First-principles data

## Cs2P3 (Fmmm)
r²SCAN+rVV10 results
remark: without LO-TO splitting
highest Γ-point phonon frequency: 524 cm⁻¹
lab value: highest zone-centre phonon 507 cm⁻¹ (Raman and IR spectra)